First-principles data

At the DD-r²SCANH level, C4H5N3O2 in P1 (-2% uniaxial strain along [010]) shows a calculated min. direct gap of 4.971 eV. At the HSE level, trigonal Sr3ZrTi2O9 (strontium zirconium titanium oxide) in P-3m1 (at the lattice parameters of Ba3ZrTi2O9) shows a calculated min. direct gap of 3.817 eV and a mh* (harmonic average over directions) of 1.189 m₀. At the GW (G₀W₀@PBE) level, tetragonal CaTeO4 in I41/a shows a calculated min. direct gap of 4.167 eV. According to r²SCAN, cubic CsPbBr3 in Pm-3m has a calculated min. direct gap of 2.039 eV. At the r²SCAN level, tetragonal CsMgP (cesium magnesium phosphide) in P4/nmm shows a calculated min. direct gap of 1.704 eV. At the GGA-PBEsol level, rhombohedral SnC (tin carbide) in R3m shows a calculated min. direct gap of 0.859 eV. According to SCAN+rVV10, tetragonal CuIn4AlTe8 (copper indium aluminum telluride) in P-42m has a calculated min. direct gap of 0.535 eV. According to HSE06@PBE, cubic double perovskite Ba2YNbO6 (ε = +1% along [111], all other strain components zero) has a calculated min. direct gap of 4.868 eV. In the lab, unstrained Ba2YNbO6 (Fm-3m) shows a band gap of 3.8 eV (powder, diffuse reflectance). According to HSE, tetragonal In2HfBr5I in I4mm has a calculated min. direct gap of 3.448 eV and a median optical transition energy of 6.251 eV. According to LDA, Bi6O8S in R-3 (at 2.5 GPa) has a calculated min. direct gap of 1.839 eV. According to HSE, stannite Cu2HgSnSe4 in I-42m (+1% biaxial strain in the (001) plane) has a calculated min. direct gap of 0.257 eV. As measured, unstrained Cu2HgSnSe4 (tetragonal, I-42m) has a band gap of 0.17 eV. At the vdW-DF3-opt1 level, orthorhombic Ga4AlP2As3 in Imm2 shows a calculated min. direct gap of 0.962 eV. At the HSE level, tetragonal Pb4SnS3Se2 in I4/mmm shows a calculated min. direct gap of 0.483 eV. According to GGA-PBEsol, orthorhombic Cd6SSe2Te3 in Pmm2 has a calculated min. direct gap of 0.405 eV. According to r²SCAN+rVV10+SOC, Pb4H8N2S2 in C2/c (on the lattice of Sn4H8N2S2) has a calculated min. direct gap of 1.888 eV. According to TASK, monoclinic Co2BiAsS2 in P21 has a calculated min. direct gap of 0.716 eV. According to HSE06@PBE, orthorhombic H3GaNF3 in Aem2 ((010)-plane biaxial strain: +2.25%, cell clamped out of plane) has a calculated min. direct gap of 7.530 eV. At the revPBE0 level, monoclinic Sb3N5 in C2/c shows a calculated min. direct gap of 1.840 eV. At the GGA-PBEsol level, a sheet of Pb2SSe (-0.8% biaxial strain in its plane) shows a calculated min. direct gap of 1.197 eV. At the DD-RSH-CAM level, C8H20Cu2I2N4S4 in P-1 (at 2 GPa) shows a calculated min. direct gap of 4.553 eV. According to HSE, rhombohedral Ga4Al3SbAs6 in R3m has a calculated min. direct gap of 0.751 eV. At the OFR2 level, Be2Cd3SSe4 in I-4m2 shows a calculated min. direct gap of 1.171 eV. According to HSE06+D3, monoclinic C2H12B2N2 in P21/c has a calculated min. direct gap of 7.748 eV. At the HSE level, Cs3RbLi2BiAs in P3m1 (remark: doubtful: it relaxed to a cell whose proportions differ from the given one's by over 8%) shows a calculated min. direct gap of 0.187 eV.